First-principles data

Formula; Space group; System; Method; Remark; Result; experiment
In3GaSe3S; Pm; -; PBE+D3; -; hole eff. mass (directional harmonic avg.) 0.158 mₑ; -
orthorhombic TiSiO4; Pmc2_1; -; DFT-LDA; doubtful; hole eff. mass (directional harmonic avg.) 1.638 mₑ; -
orthorhombic ordered Ge0.5Si0.5O2; F222; -; GGA-PBEsol; doubtful; hole eff. mass (directional harmonic avg.) 2.508 mₑ; -
Y2ScInN4; I-4m2; -; DFT-LDA; -; hole eff. mass (directional harmonic avg.) 0.411 mₑ; -
monoclinic K8SnPbI12; P2/m; -; GGA-PBEsol; -; "hole eff. mass (directional harmonic avg.) 1.934 mₑ; enthalpy of mixing ΔH_mix from the Pbam end members K4PbI6 and K4SnI6 0.053 meV atom⁻¹"; -
cubic Ba4TiSn3O12; Im-3m; -; GGA-PBEsol; doubtful; hole eff. mass (directional harmonic avg.) 1.045 mₑ; -
rhombohedral InAlO3; R32; -; GGA-PBE; doubtful; hole eff. mass (directional harmonic avg.) 1.862 mₑ; -
monoclinic Mo2WSe3Te3; Cm; -; DFT-LDA; -; hole eff. mass (directional harmonic avg.) 1.325 mₑ; -
triclinic In6AlGaP8; P1; -; PBE+D3; -; hole eff. mass (directional harmonic avg.) 0.188 mₑ; -
orthorhombic SrPbHfTiO6; Pmmm; -; BLYP; -; hole eff. mass (directional harmonic avg.) 0.503 mₑ; -
Cs3RbLi2In2Cl12; R3m; -; r²SCAN; -; "hole eff. mass (directional harmonic avg.) 1.675 mₑ; enthalpy of mixing ΔH_mix from the R-3m end members Cs2LiInCl6 and Rb2LiInCl6 0.847 meV atom⁻¹"; -
Na2TaNbO6; R3m; -; mBJ; doubtful; hole eff. mass (directional harmonic avg.) 1.880 mₑ; -
MoSeTe; C2/m; -; DFT-LDA; -; hole eff. mass (directional harmonic avg.) 1.288 mₑ; -
monoclinic Al2InB3As6; Cm; -; WC; -; hole eff. mass (directional harmonic avg.) 0.174 mₑ; -
tetragonal Sc2Au2SnGe; P-4m2; -; r²SCAN; doubtful: the gap is so narrow that the bands may be inverted; hole eff. mass (directional harmonic avg.) 0.264 mₑ; -
rock-salt LiBr; Fm-3m; -; DFT-LDA; -; "hole eff. mass (directional harmonic avg.) 0.934 mₑ; Voigt–Reuss–Hill shear modulus 21.79 GPa; Young's modulus (Voigt–Reuss–Hill average) 53.70 GPa; single-crystal elastic constant C11 62.68 GPa; single-crystal elastic constant C12 18.83 GPa; single-crystal elastic constant C44 21.70 GPa"; shear modulus = 15.02 GPa (NaCl structure, polycrystal, 298 K, Voigt-Reuss-Hill average of single-crystal constants, from single-crystal elastic constants), Young's modulus = 37.67 GPa (NaCl structure, polycrystal, 298 K, Voigt-Reuss-Hill average of single-crystal constants, from single-crystal elastic constants), C11 = 39.4 GPa (300 K), C12 = 18.7 GPa (rocksalt), C44 = 19.1 GPa (rock salt, single crystal)
2H-MoTe2; P63/mmc; sheet, 2 layers; rev-vdW-DF2; doubtful; hole eff. mass (directional harmonic avg.) 8.486 mₑ; -
monoclinic Sc6AlInN8; P2; -; DFT-LDA; -; hole eff. mass (directional harmonic avg.) 0.453 mₑ; -
SnGe2O6; C2/c; -; revTPSS; -; hole eff. mass (directional harmonic avg.) 2.625 mₑ; -
trigonal WSSe; P-3m1; freestanding sheet, number of layers: 4; optB88-vdW; -; hole eff. mass (directional harmonic avg.) 0.626 mₑ; -
triclinic Mg4Sn2SiGeN8; P1; -; GGA-PBEsol; -; "hole eff. mass (directional harmonic avg.) 0.727 mₑ; Voigt–Reuss–Hill shear modulus 73.34 GPa; Young's modulus (Voigt–Reuss–Hill average) 188.0 GPa; Γ-point frequency of the computational cell's topmost phonon branch 806.0 cm-1; enthalpy of mixing ΔH_mix from the Pc end members Mg2SnGeN4 and Mg2SnSiN4 -0.152 meV atom⁻¹; Poisson's ratio from the Hill-averaged bulk and shear moduli 0.282"; -
orthorhombic ZrNBr; Pmmn; freestanding sheet, layer count 1; DFT-LDA; -; hole eff. mass (directional harmonic avg.) 0.443 mₑ; -
tetragonal HfZr2TiO8; I-4; -; r²SCAN; -; hole eff. mass (directional harmonic avg.) 1.666 mₑ; -
rhombohedral MgCdZn3S5; R3m; -; GGA-PBE; -; hole eff. mass (directional harmonic avg.) 0.546 mₑ; -
orthorhombic In2AlP2Sb; Imm2; -; GGA-PBE; -; hole eff. mass (directional harmonic avg.) 0.117 mₑ; -
monoclinic GaTe; C2/m; -; r2SCAN+D3(BJ); -; hole eff. mass (directional harmonic avg.) 0.372 mₑ; hole mass = 1.34 m_e (monoclinic)
triclinic ScInSiGeO7; P1; -; DFT-LDA; -; hole eff. mass (directional harmonic avg.) 1.934 mₑ; -
orthorhombic MgSn5O6; Pmm2; freestanding sheet, number of layers: 2; PBE+D3(BJ); -; hole eff. mass (directional harmonic avg.) 1.080 mₑ; -
rhombohedral LuGaO3; R3c; -; r²SCAN; doubtful; hole eff. mass (directional harmonic avg.) 2.853 mₑ; -
rhombohedral BiSbSe2Te; R3m; -; GGA-PBEsol; doubtful: the gap is so narrow that the bands may be inverted; hole eff. mass (directional harmonic avg.) 0.113 mₑ; -
monoclinic Al4SbPAs2; Pm; -; r²SCAN; -; hole eff. mass (directional harmonic avg.) 0.294 mₑ; -
monoclinic Hf3S4Se2; Cm; freestanding sheet, layer count 1; PBE+D3(BJ); -; hole eff. mass (directional harmonic avg.) 0.215 mₑ; -